{"formula": "YRhPtSnSi", "sg": "P4/nmm", "xc": "r2SCAN meta-GGA", "formation energy [eV/atom]": -1.07}
{"formula": "orthorhombic LiThON", "sg": "#62", "xc": "r2SCAN meta-GGA", "magnetic moment [μB/atom]": 0.00}
{"formula": "orthorhombic strontium nickel arsenide SrNi5As3", "sg": "#63", "xc": "DFT (PBE)", "calculated band gap [eV]": 0.00, "experimental value": "band gap 0 eV (a metal, no gap)"}
{"formula": "La2Si2O7", "sg": "C2/m", "xc": "DFT (PBE)", "formation energy [eV/atom]": -3.16}
{"formula": "BeSiN2", "sg": "P212121", "xc": "r2SCAN meta-GGA", "formation energy [eV/atom]": -1.36}
{"formula": "monoclinic chromium hafnium sulfide Cr3Hf4S8", "sg": "#12", "xc": "r2SCAN meta-GGA", "mean voltage with Li down to 0.05 V [V]": 0.91, "capacity for Li down to 0.05 V [mAh/g]": 381, "change of volume with Li down to 0.05 V [%]": 86}
{"formula": "monoclinic Li3CuO2(O2)2", "sg": "#12", "xc": "DFT (PBE)", "formation energy [eV/atom]": -0.99}
{"formula": "cubic iron platinum hydride Fe3PtH", "sg": "#221", "xc": "r2SCAN meta-GGA", "density [g/cm³]": 11.26, "energy above competing phases [meV/atom]": 64, "cohesive energy [eV/atom]": 4.50, "states at Fermi level [per eV per atom]": 0.75}
{"formula": "hexagonal tantalum vanadium nitride TaV2N2", "sg": "#194", "xc": "r2SCAN meta-GGA", "formation energy [eV/atom]": -1.04}
{"formula": "trigonal CsMnPO4", "sg": "#147", "xc": "r2SCAN meta-GGA", "formation energy [eV/atom]": -2.39}
{"formula": "orthorhombic cobalt vanadium chloride CoVCl4", "sg": "#63", "xc": "r2SCAN+rVV10", "largest atomic moment [μB]": 2.40, "magnetisation [T]": 0.00, "lead of parallel spins over the best other order [meV per magnetic atom]": -95}
{"formula": "tetragonal Lu2TaO4(AsO4)", "sg": "#82", "case": "gap: HSE06, wavelength: 589, thickness: 500", "xc": "r2SCAN with independent particles and HSE06's gap, where absorption reaches 1 per μm", "remark": "by direct transitions alone, 0.14 eV above the indirect gap", "photon energy at which absorption reaches 1 per μm [eV]": 6.22}
{"formula": "hexagonal Ni3Pd3SiAs2", "sg": "#189", "xc": "r2SCAN meta-GGA", "shear modulus [GPa]": 39, "Young's modulus [GPa]": 108}
{"formula": "orthorhombic potassium cadmium oxide K2CdO2", "sg": "#60", "xc": "r2SCAN+rVV10", "calculated band gap [eV]": 1.82}
{"formula": "cubic Ca3AsCl3", "sg": "#221", "xc": "r2SCAN+rVV10", "calculated band gap [eV]": 2.12}
{"formula": "AcRu2P2", "sg": "I4/mmm", "xc": "r2SCAN meta-GGA", "formation energy [eV/atom]": -1.12}